{"formula": "Cd₃Si₈C₈", "sg": "#164", "xc": "r2SCAN meta-GGA", "calculated band gap [eV]": 0.00}
{"formula": "In₂O₂(CO₃)", "sg": "#62", "xc": "HSE06 hybrid DFT", "calculated band gap [eV]": 3.69}
{"formula": "Sr₂H₂S₃", "sg": "#164", "xc": "HSE06+D3", "calculated band gap [eV]": 3.81}
{"formula": "LiCa₂NiN₂", "sg": "#47", "xc": "r2SCAN+rVV10", "calculated band gap [eV]": 0.00}
{"formula": "MoBe4C3", "sg": "P63/mmc", "xc": "r2SCAN meta-GGA", "calculated band gap [eV]": 0.50}
{"formula": "TlTaO₂I₂", "sg": "#38", "xc": "r2SCAN+rVV10", "calculated band gap [eV]": 2.08}
{"formula": "CaMgGe", "sg": "#129", "xc": "HSE06 hybrid DFT", "calculated band gap [eV]": 0.50}
{"formula": "Li₂TaSbO₆", "sg": "#13", "xc": "HSE06 hybrid DFT", "calculated band gap [eV]": 5.06}
{"formula": "Na₂Ca₂Br₃Cl₃", "sg": "#146", "xc": "r2SCAN meta-GGA", "calculated band gap [eV]": 5.52}
{"formula": "CaCdO₂", "sg": "#141", "expt.": "Cd0.5Ca0.5O (alloy, Fm-3m): optical gap 2.83 eV", "xc": "HSE06 hybrid DFT", "calculated band gap [eV]": 2.53}
{"formula": "lithium hydrogen phosphate (Li₂HPO₄)", "sg": "#31", "xc": "HSE06 hybrid DFT", "calculated band gap [eV]": 7.18}
{"formula": "ReO₂N", "sg": "#63", "xc": "HSE06 hybrid DFT", "calculated band gap [eV]": 1.81}